Computed values

Within DFT-PBEsol, RbAlBr₄ (space group #14) is found to have a calculated VBM–CBM gap of 2.69 eV. Within LAK, Sr₂Mn₂O₅ (space group #123) (antiferromagnetic order between adjacent (100) planes) is found to have a calculated VBM–CBM gap of 0.00 eV. Within HSE06@PBE, wurtzite AlAs (+2.4% biaxial strain parallel to (10-10)) is found to have a calculated VBM–CBM gap of 2.06 eV. In the lab, unstrained AlAs (zincblende, F-43m) shows a band gap of 2.15 eV (300 K, indirect). ZrWB₄ (space group #187) (keeping the NbWB₄ lattice) was studied in DFT-PBE, where its calculated VBM–CBM gap equals 0.00 eV. Within HSE06@PBE, tetragonal NaNbO₃ (space group #127) is found to have a calculated VBM–CBM gap of 3.51 eV. As measured, NaNbO3 (Pbcm) has a band gap of 3.28 eV (approximate). Within DFT-PBEsol, KNaFeF₄ (space group #107) (at 9 GPa) is found to have a calculated VBM–CBM gap of 0.22 eV. Within DFT-PBE, GaAl5As6 (space group Pmm2) (+3% biaxial strain in the (001) plane) is found to have a calculated VBM–CBM gap of 1.02 eV. Ag₃Cu₂NiSn₂ (space group #38) was studied in DFT-PBE, where its calculated VBM–CBM gap equals 0.00 eV. Within DFT-HSE06, ZrGe₂N₄ (space group #160) (ε = +3% along [0001], all other strain components zero) is found to have a calculated VBM–CBM gap of 1.77 eV. gamma-GeTe (space group Pnma) was studied in r2SCAN+rVV10, where its calculated VBM–CBM gap equals 0.33 eV. In the lab, GeTe (amorphous) shows an optical gap of 0.7 eV (amorphous). Within DFT-PBEsol, WMoPt₂ (space group #6) is found to have a calculated VBM–CBM gap of 0.00 eV. Within DFT (LDA), Rb4Cl3Br (space group Pmmm) is found to have a calculated VBM–CBM gap of 4.46 eV. α-NaVO₃ was studied in r2SCANh, where its calculated VBM–CBM gap equals 4.38 eV. In experiments on it, the band gap is 3.1 eV (powder, 295 K, diffuse reflectance). TiMoS₃ (space group #11) was studied in DFT-HSE06, where its calculated VBM–CBM gap equals 0.00 eV. YNbO₄ (space group #13) (initial space group Pc) was studied in HSE06@PBE, where its calculated VBM–CBM gap equals 5.39 eV. Measurements on YNbO4 (C2/c) find a band gap of 4.1 eV (powder, absorption edge and luminescence excitation). BaCa₂F₆ (space group #164) (keeping the SrCa₂F₆ lattice) was studied in GLLB-SC, where its calculated VBM–CBM gap equals 12.45 eV. Within PBE+rVV10L, LaFe₃Sn₂ (space group #191) (keeping the LaRu₃Sn₂ lattice) is found to have a calculated VBM–CBM gap of 0.00 eV. Within DFT (LDA), PbTiCSn (space group #25) is found to have a calculated VBM–CBM gap of 0.00 eV. GeSi₄ (space group #160) (-1.5% strain applied along the [11-20] axis) was studied in DFT-PBEsol, where its calculated VBM–CBM gap equals 0.26 eV. Experimentally, Si0.8Ge0.2 (alloy, amorphous) has an optical gap of 1.62 eV (film, hydrogenated (a-Si1-xGex:H), glow discharge). Li₂GaAlO₄ (space group #12) (biaxially strained by +3% in the (010) plane, cell otherwise fixed) was studied in HSE06@PBE, where its calculated VBM–CBM gap equals 5.99 eV. Within DFT-PBE, ScNbO₄ (space group #65) (keeping the YNbO₄ lattice) is found to have a calculated VBM–CBM gap of 2.01 eV. Experimentally, ScNbO4 (P2/c) has an optical gap of 4.8 eV (from a fit with excitons, not a Tauc plot, at room temperature, by diffuse reflectance, on a powder). Cd4Ca4As3PCl4 (space group P-6m2) (+1% biaxial strain in the (0001) plane) was studied in DFT (LDA), where its calculated VBM–CBM gap equals 0.00 eV. Ruddlesden–Popper Li₂SrNb₂O₇ (space group #139) was studied in HSE06@PBE, where its calculated VBM–CBM gap equals 3.53 eV. Ga₂GeSiO₇ (space group #8) was studied in DFT (LDA), where its calculated VBM–CBM gap equals 2.43 eV.